Calculated properties

LDA predicts that a (111) slab of fluorite-type CoSi2 (18.3 Å thick film) has a calculated bandgap of 0.00 eV. rev-vdW-DF2 predicts that TiNbHfGeO8 (space group P222) has a calculated bandgap of 0.00 eV. HSE06@PBE predicts that a (010) slab of TaAlO4 (space group C2/c) (10.0 Å thick film) has a calculated bandgap of 5.11 eV. GW (G0W0 from LDA) gives CsGeBrCl2 (space group Cm) a calculated bandgap of 2.66 eV. PBEsol gives a (11-20) slab of Ti3WC4 (space group R-3m) (4.6 Å thick film) a calculated bandgap of 0.00 eV. HSE06@PBE gives a (100) slab of ZnCd2Se3 (space group I-4m2) (4.3 Å thick film) a calculated bandgap of 2.76 eV. When bulk ZnCd2Se3 (alloy, P63mc) is measured, the band gap is 1.99 eV (295 K, photoluminescence). HSE06 predicts that Si2GeSn (space group R3m) has a calculated bandgap of 0.56 eV. HSE06 predicts that a freestanding sheet of orthorhombic SnSe (space group Pnma) (layer count 1) (remark: doubtful) has a calculated bandgap of 1.50 eV. Experimentally, SnSe (alpha phase monolayer, staggered black-phosphorus type, Pnma) has a band gap of 2.12 eV (monolayer, film, 4.2 K, scanning tunneling spectroscopy). PBE+D3(BJ) gives a sheet of IrAsI (space group P3m1) (3 layers) a calculated bandgap of 0.00 eV. PBEsol predicts that a (001) slab of WZnO4 (space group P2/c) (5.0 Å thick film) has a calculated bandgap of 3.58 eV. r2SCAN gives a (0001) slab of Mg2Au3 (space group P-3m1) (5.6 Å thick film) a calculated bandgap of 0.00 eV. PBEsol gives Cu3NiAl4 (space group Im-3m) a calculated bandgap of 0.00 eV.